compound  space group  case  method  remark  result  experimental value
HfZr2Ag  No. 123  -1% biaxial strain in the (110) plane  AM05  -  N(E) within ~0.2 eV of E_F 0.832 states/eV per atom; mean Fermi speed 2.857 10⁵ m/s  -
NiHf  R-3m  -  r2SCAN+rVV10  -  N(E) within ~0.2 eV of E_F 0.617 states/eV per atom; mean Fermi speed 4.930 10⁵ m/s  -
La2PdCuSi4  Amm2  -  MS-B86bl  -  N(E) within ~0.2 eV of E_F 0.285 states/eV per atom  -
VPt3Zn2  No. 123  -  BLYP  -  N(E) within ~0.2 eV of E_F 0.527 states/eV per atom  -
In2AlAs2Sb  P-3m1  -  HSE06  -  N(E) within ~0.2 eV of E_F 0.353 states/eV per atom  -
In  I4/mmm  -  optB88-vdW  -  N(E) within ~0.2 eV of E_F 0.476 states/eV per atom; mean Fermi speed 13.63 10⁵ m/s; G_Hill 2.94 GPa; VRH Young's modulus 8.55 GPa; elastic stiffness c11 33.46 GPa; elastic stiffness c12 32.55 GPa  shear modulus 3.63 GPa (A6 (tetragonal)), Young's modulus 11 GPa (face-centred tetragonal), C11 45.35 GPa (bct, single crystal, 300 K), C12 39.4 GPa (tetragonal, single crystal, 300 K, adiabatic)
B3AlN3As  No. 25  -  SCAN+rVV10  -  N(E) within ~0.2 eV of E_F 0.083 states/eV per atom  -
fct CoPt  -  +1.5% biaxial strain in the (001) plane  PBEsol+SOC  -  N(E) within ~0.2 eV of E_F 1.228 states/eV per atom; largest on-site spin moment 1.820 μB; max. abs. orbital moment on a single atom 0.091 μB  CoPt (P4/mmm): ordered moment 1.7 μB (for Co, on a powder)
RuAl3  No. 194  -  LDA  -  N(E) within ~0.2 eV of E_F 0.260 states/eV per atom  -
manganese monosilicide  No. 221  -  r2SCAN  -  N(E) within ~0.2 eV of E_F 0.938 states/eV per atom; mean Fermi speed 4.067 10⁵ m/s; G_Hill 127.0 GPa; VRH Young's modulus 326.6 GPa; elastic stiffness c11 386.0 GPa; elastic stiffness c12 188.7 GPa  -
NiAs-type molybdenum mononitride  No. 194  -  optB88-vdW  -  N(E) within ~0.2 eV of E_F 0.490 states/eV per atom; mean Fermi speed 6.686 10⁵ m/s  -
Ag2CuSn  No. 123  -  LDA (VWN)  -  N(E) within ~0.2 eV of E_F 0.305 states/eV per atom; mean Fermi speed 10.95 10⁵ m/s  -
V8Zn  No. 139  +0.5% uniaxial strain along [100]  PBEsol  doubtful: the average over energy may be far from the value at the Fermi level itself, and can even change the other way  N(E) within ~0.2 eV of E_F 1.212 states/eV per atom  -
UCo2Ni2Sn  No. 44  +3.6% biaxial strain in the (100) plane, other dimensions held  r2SCAN  doubtful: the average over energy may be far from the value at the Fermi level itself, and can even change the other way  N(E) within ~0.2 eV of E_F 0.742 states/eV per atom  -
Mn8Sn  No. 139  +2% uniaxial strain along [001]  LDA  -  N(E) within ~0.2 eV of E_F 1.218 states/eV per atom  -
PtAgF6  No. 148  +3% uniaxial strain along [1-100], other dimensions held  PBEsol  -  N(E) within ~0.2 eV of E_F 0.996 states/eV per atom; energy relative to the unstrained structure 0.529 meV atom⁻¹; tension-positive uniaxial stress 0.955 GPa  -
CaAg2PbSSe3  No. 1  at 1 GPa  HSE06  -  N(E) within ~0.2 eV of E_F 0.350 states/eV per atom  -
IrB  P-6m2  -  PBEsol  -  N(E) within ~0.2 eV of E_F 0.407 states/eV per atom; mean Fermi speed 4.434 10⁵ m/s  -
TiTaCo  No. 69  +1.5% biaxial strain in the (010) plane  r2SCAN  -  N(E) within ~0.2 eV of E_F 1.070 states/eV per atom; energy relative to the unstrained structure 4.968 meV atom⁻¹; average in-plane stress (σ_xx + σ_yy)/2 (tensile > 0) 3.405 GPa  -
Hf2SnS4Te2  P3m1  -2.4% biaxial strain in the (0001) plane, other dimensions held  LDA  -  N(E) within ~0.2 eV of E_F 0.310 states/eV per atom  -
Pd2Pb  No. 194  -2% biaxial strain in the (0001) plane  MS-B86bl  doubtful: the average over energy may be far from the value at the Fermi level itself, and can even change the other way  N(E) within ~0.2 eV of E_F 0.496 states/eV per atom  -
PbBiTe3  P21/m  -  TASK  -  N(E) within ~0.2 eV of E_F 0.347 states/eV per atom  -
Al2NbB4  No. 71  -  LDA  -  N(E) within ~0.2 eV of E_F 0.226 states/eV per atom  -
Fe6GaTl  P4/mmm  -1.5% biaxial strain in the (001) plane  r2SCAN  -  N(E) within ~0.2 eV of E_F 0.535 states/eV per atom; spin polarization P close to the Fermi level -34.70 %; largest on-site spin moment 2.701 μB; orbital magnetic moment of the most magnetic element 0.058 μB; energy relative to the unstrained structure 2.749 meV atom⁻¹; average in-plane stress (σ_xx + σ_yy)/2 (tensile > 0) -2.191 GPa  -